DFT results

Compound & Space group & System & Theory & Volume [Å³ per atom] & observed \\
\hline
ferroelectric orthorhombic ZrO2 & - & ε_biax = +1% in the (001) plane & DFT (PBEsol) & 11 & unstrained ZrO2 (Pca21): volume 11.28 Å³/atom (diffraction) \\
Fe5O2F8 & P21 & - & PBE+U & 12 & - \\
Ru2NiAl3 & Cmmm & - & DFT-LDA & 12 & - \\
ZnCdGeO3 & P4mm, tetragonal & - & rev-vdW-DF2 & 15 & - \\
Bi5Sb3 & R3m, rhombohedral & - & DFT-LDA & 32 & - \\
CaSnCuO3 & P4mm, tetragonal & - & DFT-LDA & 14 & - \\
CaMgF4 & P4/mmm & - & DFT (PBE) & 12 & - \\
HfSnSe4 & Cmmm, orthorhombic & - & DFT (PBEsol) & 26 & - \\
ThFe2 & Fd-3m & spins ferromagnetic & DFT-LDA & 15 & ThFe2 (I4/mmm): volume 26.69 Å³/atom (diffraction) \\
TiW2N3 & I4/mmm, tetragonal & - & DFT (PBE) & 10 & - \\
HfNb2C3 & C2/m, monoclinic & ordered C2/m structure with 44% unlike-atom pairs & PET-OMAD-S (machine-learned potential) & 11 & - \\
MgZnO2 & P-6m2, hexagonal & -0.8% [0001] uniaxial strain & PBEsol+D3(BJ) & 11 & - \\